## Zr₄CoNi₃Si₄ in Pm, no. 6
MACE-MPA-0 (machine-learned potential) results
remark: without LO-TO splitting
ω_max(Γ): 375 cm⁻¹

## PbSiCSn in R3m, no. 160
rVV10 results
mean atomic volume: 20.9 A^3/atom

## GaAlP₂ in P4̄m2, no. 115
optB88-vdW results
hole conductivity effective mass (directional harmonic mean): 0.276 m₀
isotropic shear modulus μ (Hill approximation): 49.87 GPa
Hill-averaged Young's modulus: 123.8 GPa
C11: 155.7 GPa
C12: 27.53 GPa

## Ga₂AlN₃ in Cm, no. 8
GGA-PBEsol results
mean atomic volume: 11.1 A^3/atom

## ZrAu2 in I4/mmm
PET-OMat-S (machine-learned potential) results
lowest optical-branch frequency at the BZ center (negative for an imaginary mode): 95.79 cm⁻¹

## Mn₂AuIn in P4/mmm, no. 123
GGA-PBE results
E_form: 0.06 eV/atom

## InGaP₂ in P4̄m2, no. 115, lattice parameters set to InGaAs₂ values
HSE results
calculated band gap: 0.77 eV
expt.: unstrained Ga0.5In0.5P (alloy, F-43m): band gap = 1.9 eV (298 K, direct, random alloy (disordered Ga/In))

## NbWAl₁₀ in P312, no. 149, (0001) in-plane biaxial strain of +3%, no out-of-plane cell relaxation
r²SCAN results
strain energy per atom: 24.45 meV per atom
half-trace of the in-plane stress tensor (compression negative): 7.821 GPa

## NaLi3H4 in Pmmm
PET-OMat-S (machine-learned potential) results
E_form: -0.34 eV/atom

## Ti2SiGe3 in C222
GGA-PBEsol results
mean atomic volume: 15.1 A^3/atom

## tetragonal strontium carbide in I4/mmm, no. 139, -3% [110] uniaxial strain
r²SCAN results
remark: without LO-TO splitting
ω_max(Γ): 1907 cm⁻¹
expt.: unstrained SrC2 (I4/mmm): highest zone-centre phonon = 1850 cm⁻¹ (powder)

## GeS₂ (germanium disulfide), 2D slab, both in-plane lattice constants changed by -0.8%
GGA-PBE results
calculated Eg (direct): 1.624 eV

## ZrCuSiAs in P4/nmm, no. 129, biaxially strained by -2% in the (001) plane
GGA-PBEsol results
D(E) averaged from about 0.2 eV below to about 0.2 eV above EF: 0.187 states/eV per atom
strain energy per atom: 11.03 meV per atom
half-trace of the in-plane stress tensor (compression negative): -5.597 GPa

## KNbO₃ (potassium niobate) in P4mm, no. 99, biaxially strained by -1.6% in the (001) plane
GGA-PBE results
strain energy per atom: 4.441 meV per atom

## AuCuIn₂O₄ in C2/m, no. 12, -0.8% [100] uniaxial strain
GGA-PBEsol results
calculated Eg (direct): 0.345 eV

## Al₄SbAs₃ in P4̄3m, no. 215
GFN1-xTB (tight binding) results
isotropic shear modulus μ (Hill approximation): 13.53 GPa
Hill-averaged Young's modulus: 38.07 GPa
C11: 88.60 GPa
C12: 57.76 GPa
C44: 12.40 GPa

## YScSi2O7 in C2/c, C2 order with 33% unlike pairs
GGA-PBEsol results
theoretical density: 3.721 g/cm3
average nearest-neighbor distance ⟨dNN⟩: 1.729 Å
length of lattice vector a: 10.29 Å
b: 8.767 Å
c: 6.688 Å
interaxial angle β in the conventional cell: 116.7 °

## RhAg₄ in I4/m, no. 87
LDA results
D(E) averaged from about 0.4 eV below to about 0.4 eV above EF: 0.556 states/eV per atom

## HgV₂P₄O₁₄ in P1̄, no. 2, biaxially strained by -3% in the (010) plane
AM05 results
maximum local spin moment: 1.477 μ_B

## ZrSnS₄ in P2/m, no. 10, +2% [001] uniaxial strain, lateral dimensions fixed
PET-OMAD-S+D3(BJ) (machine-learned potential) results
lowest optical-branch frequency at the BZ center (negative for an imaginary mode): 57.27 cm⁻¹

## InAlP₂ in P4̄m2, no. 115, biaxially strained by +1% in the (001) plane
CHGNet 0.3.0+D3(BJ) (machine-learned potential) results
strain energy per atom: 0.657 meV per atom
half-trace of the in-plane stress tensor (compression negative): 0.396 GPa

## Li₃Au in Fm3̄m, no. 225
MS2 results
mean atomic volume: 15.2 A^3/atom
expt.: volume = 15.64 Å³/atom (diffraction)

## Mg2ZnO3 in P-3m1, -1.6% biaxial strain in the (0001) plane
r²SCAN results
mean atomic volume: 9.2 A^3/atom

## fluorite-type CuAl2 in Fm-3m
PET-OMAD-S (machine-learned potential) results
bulk modulus B: 99 GPa
expt.: CuAl2 (I4/mcm): bulk modulus = 117 GPa (powder, equation of state fit)

## CaRuO₂Se in P4/mmm, no. 123
GGA-PBE results
remark: doubtful
total magnetic moment per atom: 0.12 μB/atom

## YAlPb in Cmcm
WC results
D(E) averaged from about 0.2 eV below to about 0.2 eV above EF: 0.407 states/eV per atom

## RuRhNi₂Al₄ in R3̄m, no. 166
SevenNet-0 (machine-learned potential) results
E_form: -0.81 eV/atom

## Rb₂AgMnF₆ in Fm3̄m, no. 225, -1.6% [111] uniaxial strain
GGA-PBEsol results
total magnetic moment per atom: 0.40 μB/atom

## HfZr₃O₈ in P1, no. 1
MACE-MPA-0+D3(BJ) (machine-learned potential) results
mean atomic volume: 12.0 A^3/atom

## GeSiS₄ in I4̄, no. 82, +1.5% [001] uniaxial strain
GGA-PBE results
remark: without LO-TO splitting
ω_max(Γ): 507 cm⁻¹

## InGa₃Se₄ in P3m1, no. 156, (0001) in-plane biaxial strain of +2%, no out-of-plane cell relaxation
r2SCAN+rVV10 results
calculated Eg (direct): 0.762 eV

## CuPt-ordered Ga₂AsSb in R3m, no. 160, +3% [0001] uniaxial strain
r²SCAN results
average lateral strain: -0.490 %